DFT results

## Mn11Pb8 [Pnma], (100) surface
DFT (r2SCAN) results
remark: perhaps lowered by a distortion
γ_surf: 0.68 J/m²

## InGa2Te3 [C2/m, monoclinic]
hybrid DFT (HSE06) results
theoretical band-gap energy: 1.63 eV

## K3BiO4 [P-1, triclinic]
r2SCAN+rVV10 results
ΔH_f: -1.48 eV/atom

## KNa2GdI6 [C2, monoclinic]
r2SCAN+U, at the ground state's structure results
estimated E_C − E_5d(Ce³⁺): 0.68 eV

## LiBC [P63/mmc]
DD-RSH-CAM results
theoretical electronic band gap from the dielectric-dependent range-separated hybrid DD-RSH-CAM: 1.64 eV

## MgPa3O8 [Pm-3m, cubic]
hybrid DFT (HSE06) results
remark: the magnetic order is undecided
site magnetic moment (max.): 0.35 μB
volume magnetization μ_0M: 0.00 T

## Bi2Sb2Te3Se3 [R3m, rhombohedral]
r2SCAN+rVV10 results
bulk modulus B_0: 32 GPa

## Ta4GeB [P4/mcc]
r2SCAN+rVV10 results
ρ: 14.88 g/cm³
decomposition energy (negative if stable): 23 meV per atom
E_coh: 7.83 eV/atom
Fermi-level density of states: 0.35 per eV per atom

## FeNbTe2(100) slab [P21/c, monoclinic]
r2SCAN+rVV10 results
work function: 4.50 eV

## Mn2CoAl2B2(111) slab [Cmmm, orthorhombic]
DFT (r2SCAN) results
DFT-r2SCAN adsorption energy of atomic oxygen: -1.167 eV

## BaPd2Sb2 [I4/mmm, tetragonal]
r2SCAN+rVV10 results
ΔH_f: -0.86 eV/atom

## Mn7AuN2 [P4/mmm, tetragonal]
DFT (r2SCAN) results
ΔH_f: -0.41 eV/atom

## YMoN2 [P63/mmc, hexagonal], spin-restricted
DFT (r2SCAN) results
ΔH_f: -0.97 eV/atom

## Ir2GaGe2 [P-3m1], (0001) surface
DFT (r2SCAN) results
γ_surf: 0.93 J/m²

## Ca2MgSi2O7 [P-421m]
r2SCAN+rVV10 results
bulk modulus B_0: 100 GPa
experimental value: bulk modulus = 93.5 GPa (powder, synchrotron X-ray diffraction)

## ZrAs2 [Pnma], (101) surface
DFT (r2SCAN) results
work function: 4.05 eV

## Ba2MgTeO6 [Fm-3m]
HSEsol results
magnetization M: 0.00 μ_B/atom

## Mg2(BO3)F [Pnma, orthorhombic]
DFT (r2SCAN) results
ΔH_f: -3.12 eV/atom

## ScHf5N4 [C2/m], interstitial F
DFT (LDA) results
F binding energy (one added atom): 3.31 eV
ΔV on adding one F atom: 2.5 Å³
change in the cell's net magnetic moment due to a single fluorine interstitial: 0.00 μB

## Cu2InGaTe4 [I-4, tetragonal]
hybrid DFT (HSE06) results
ΔH_f: -0.42 eV/atom

## Ag3Hg2In3Te8(110) slab [P-4, tetragonal]
r2SCAN+rVV10 results
γ_surf: 0.36 J/m²

## Ba24Bi15NbO64 [R3m, rhombohedral]
DFT (r2SCAN) results
ρ: 6.51 g/cm³
decomposition energy (negative if stable): 95 meV per atom
E_coh: 4.60 eV/atom

## NiCoCr4S8 [F-43m, cubic]
hybrid DFT (HSE06) results
theoretical band-gap energy: 1.37 eV

## λ-MoFe2
DFT (r2SCAN) results
elongation ratio of the Wulff shape: 1.01
particle flatness (Wulff model): 1
relative area of the most exposed facet family in the Wulff construction: 27 %
weighted surface energy of the Wulff shape: 2.68 J/m²
formation energy E_f of 5 nm NPs: 0.409 eV/atom
sphericity of the Wulff shape: 0.98